Pb3Sn2Se4Te (R3m) by HISS (remark: doubtful: the cell's symmetry or starting geometry may have kept it from a lower structure) => calculated band gap 0.66 eV
lanthanum oxybromide (LaOBr) (P4/nmm, no. 129), at 0.5 GPa by r2SCAN+D3(BJ)-ATM => calculated band gap 4.21 eV; vs experiment: LaOBr (P4/nmm) at ambient pressure: band gap 5.35 eV (powder, diffuse reflectance)
Al6AuAg3Sr2 (P-6m2, no. 187) by r2SCAN meta-GGA => calculated band gap 0.00 eV
CuPd (R-3m, no. 166) by rMS-RPBEl => calculated band gap 0.00 eV; vs experiment: CuPd (Pm-3m): band gap 0 eV (metallic, no gap)
TaSi3Ge4 (Pm) by HSE06 hybrid DFT (remark: doubtful: a missing or small moment may come from starting with too little spin, or none) => calculated band gap 0.00 eV
ordered Sr0.5Ca0.5Al2O4 (F-43m, no. 216) by HSE06 hybrid DFT => calculated band gap 5.34 eV
ordered La2S2Te0.5Se0.5 (C2/m, no. 12) by HSE06 hybrid DFT => calculated band gap 2.86 eV
PdAu (C2/m) by DFT (PBEsol) => calculated band gap 0.00 eV
HgGeS (P3m1), +2.4% biaxial strain in the (0001) plane, other dimensions held by rVV10 => calculated band gap 0.59 eV
AcAgPH (P4/nmm, no. 129), +1.2% shear strain between [100] and [001] by r2SCAN+SOC => calculated band gap 0.25 eV
MgSnP2 (I-42d) by HSE06 hybrid DFT => calculated band gap 2.10 eV
AlNi2Ti (P6_3/mmc, no. 194) by HSE06 hybrid DFT => calculated band gap 0.00 eV; vs experiment: AlNi2Ti (Heusler, Fm-3m): band gap 0 eV (a metal, no gap)
Hg2MgS3 (Cc, no. 9), +3.6% uniaxial strain along [010], other dimensions held by B3PW91 => calculated band gap 1.77 eV
chalcostibite copper antimony disulfide, +1.2% uniaxial strain along [100] by TPSSh => calculated band gap 1.48 eV; vs experiment: CuSbS2 (Pnma): band gap 1.5 eV (direct, p-type)
Nb3As (Pm-3n) by HISS => calculated band gap 0.00 eV; vs experiment: Nb3As (Ti3P type, P42/n): band gap 0 eV (a metal, no gap)
ZB indium phosphide by r2SCAN meta-GGA => calculated band gap 1.04 eV; vs experiment: band gap 1.3 eV (p-type)